monoclinic ordered Si0.5Ge1.5C3 [Cm, No. 8] | r²SCAN (remark: doubtful: two programs disagree under PBEsol) | calculated band gap: 0.83 eV
rhombohedral Au2SnSb2 [R-3m, No. 166] | HSE | calculated band gap: 0.00 eV
rhombohedral tungsten(IV) sulfide, applied [1-100]–[11-20] shear of +1.5% | DD-r2SCANH | calculated band gap: 1.55 eV; vs lab value: unstrained WS2 (3R, R3m): optical gap 2.07 eV
Ag3SbS2Te2 [C2] | HSE | calculated band gap: 0.70 eV
rhombohedral potassium metaniobate [R3m, No. 160], (11-20) plane strained biaxially by +2.4%, remaining dimensions unchanged | GLLB-SC | calculated band gap: 4.79 eV
monoclinic SrPdMnSiGe [C2, No. 5] | HISS | calculated band gap: 0.00 eV
monoclinic ordered Cu2Sn0.5Si0.5S3 [Cm, No. 8] | GW (G₀W₀@PBEsol) | calculated band gap: 0.93 eV; vs lab value: Cu2Sn0.5Si0.5S3 (alloy, Cc): band gap 1.4 eV
rhombohedral AgCuAl4 [R-3m, No. 166], lattice fixed to that of RuCuAl4 | HSE12 | calculated band gap: 0.00 eV
TaVIr6Al4 [I4/mmm], +2.4% uniaxial strain along [001], other dimensions held | GGA-PBEsol | calculated band gap: 0.00 eV
tetragonal MnZn3Te4 [P-42m, No. 111] | PBEsol+DMFT | calculated band gap: 1.49 eV
tetragonal Ga2STe2 [I41md, No. 109] | AM05 | calculated band gap: 0.93 eV
orthorhombic AgZrZn2 [Amm2, No. 38], lattice fixed to that of MgZrZn2 | HSEsol | calculated band gap: 0.00 eV